Computed values

## SrInBi2 [P4/mmm], neutral bismuth vacancy, 32-atom cell
r2SCAN+SOC results
average DOS within approximately ±0.4 eV of the Fermi level: 0.432 states/eV per atom

## lead diselenide [I4/mcm]
r2SCAN+SOC results
calculated occupied-unoccupied gap: 0.000 eV

## Au3InSbBi [P21/m], (010) surface, 6.1 Å film
PBEsol results
surface energy γ: 0.64 J m-2

## barium peroxide [Cmce], neutral barium vacancy (site 1 of 2), 24-atom cell
TASK results
net spin magnetic moment per cell: 2 Bohr magnetons
maximum spin magnetic moment on a single atom: 0.340 Bohr magnetons

## Fe2Co5Ni [I4/mmm], neutral nickel vacancy, 32-atom cell
r2SCAN results
average outward displacement of the defect's nearest neighbors: -0.027 angstrom
maximum host-atom displacement Δr_max: 0.049 angstrom

## CrFe5Ni6 [C2/m], (100) surface, 6.1 Å film
PBEsol results
remark: doubtful
calculated band-gap energy: 0.00 eV

## Sc3Rh2Pt [P4/mmm], titanium substitutional on scandium (next to 4 Pt and 4 Rh), 16.7% Ti
r2SCAN results
average DOS within approximately ±0.4 eV of the Fermi level: 0.674 states/eV per atom

## TaNb2As [I-4], (100) facet, 10.3 Å film
HSE06 results
work function Φ: 3.83 eV

## Mg2HfGa5 [I4/mmm], (100) facet, 10.0 Å film
r2SCAN+SOC results
work function Φ: 3.95 eV

## IrZnGa [P-62m], (10-10) facet, 14.4 Å film
r2SCAN results
average DOS within approximately ±0.2 eV of the Fermi level: 0.385 states/eV per atom

## YCuP [I41md], (110) facet, 6.9 Å film
MACE-MPA-0 (machine-learned potential) results
surface energy γ: 1.22 J m-2

## Ru2Ni5Ge2Si2 [P3m1], manganese substitutional on nickel (next to 1 Ge, 3 Ni, 6 Ru and 4 Si), 1 in 15
r2SCAN results
lattice constant a: 3.957 angstrom
cell length c: 10.13 angstrom
average bond length at the dopant site (14 nearest neighbors): 2.665 angstrom
relative change in mean atomic volume: 0.929 %

## Fe2P2O7 [C2/m], (010) surface, 4.0 Å film
optB88-vdW results
E_vac − E_CBM: 4.43 eV

## molybdenum phosphide [Pnma]
r2SCAN results
bulk modulus K: 202 GPa
measured: MoP (WC-type hexagonal, P-6m2): bulk modulus 213 GPa (powder, 300 K, high-pressure synchrotron XRD)

## In2Ga2BAs5 [Cm], (010) facet, 7.9 Å film
r2SCAN results
surface energy γ: 0.51 J m-2

## thallium cobalt trichloride [P63/mmc]
PBEsol+SOC results
net magnetization: 0.60 μ_B/atom

## CuIn2Sn2 [C2/c]
HSE06 results
calculated band-gap energy: 0.00 eV

## Sc3RhCo2Ge3 [Amm2], (010) facet, 16.6 Å film
HISS results
calculated band-gap energy: 0.00 eV

## TiCu3O4 [Cm], (010) facet, 5.9 Å film
r2SCAN results
nearest-neighbor distance averaged over all atoms: 1.817 angstrom
slab thickness between the outermost nuclei: 5.102 angstrom
minimum interatomic distance: 1.749 angstrom

## Be2La2O5 [C2/c], N substituting for O (site 3 of 4), 1 in 20
DD-r2SCANH results
remark: doubtful
calculated largest Eg near the Fermi energy: 3.328 eV

## CuIrS2 [R-3m], (11-20) facet, 7.1 Å film
HSE06 results
E_vac − E_CBM: 4.62 eV

## Ir3Se2Te4 [C2/m], (110) facet, 7.7 Å film
BLYP results
calculated band-gap energy: 0.00 eV

## In3Ga2As2Sb3 [R3m]
PBEsol results
heat of formation: -0.12 eV per atom

## CsRbAg6Te2S2 [Cm]
HISS+SOC results
mean atomic volume: 35.7 A^3/atom

## WPd4 [I4/m]
PBEsol results
mean atomic volume: 14.5 A^3/atom

## MgZnTe2 [Pmn21]
HSE06 results
heat of formation: -0.81 eV per atom

## Ga2S2Te [I41md], lithium substitutional on gallium, 1 in 12
rSCAN results
remark: doubtful: it includes the strain energy of another functional's geometry
substitutional energy: 0.51 eV

## Zn2In3 [P4/mbm], (100) surface, 10.8 Å film
HISS results
remark: doubtful: it includes the strain energy of another functional's geometry
surface energy γ: 0.54 J m-2

## Sn3Si7 [Imm2], nitrogen substitutional on silicon (site 1 of 7), 1 in 21
r2SCAN results
lattice constant a: 3.967 angstrom
unit-cell parameter b: 4.068 angstrom
cell length c: 28.62 angstrom
average bond length at the dopant site (4 nearest neighbors): 2.017 angstrom
relative change in mean atomic volume: -4.110 %

## Sr3Lu4O9 [R3], zirconium substitutional on lutetium (site 3 of 4), 1 in 8
WC results
remark: doubtful
net spin magnetic moment per cell: 0.000 Bohr magnetons
maximum spin magnetic moment on a single atom: 0.000 Bohr magnetons

## Fe2AlSi [Pm-3m], neutral iron vacancy, 32-atom cell, from the pure elements
vdW-DF2 results
remark: doubtful: it includes the strain energy of another functional's geometry
formation energy E_f: 1.11 eV

## RuIrCu2Al8 [P422], neutral copper vacancy (next to 8 Al and 2 Ir), 48-atom cell
r2SCAN results
average DOS within approximately ±0.4 eV of the Fermi level: 0.398 states/eV per atom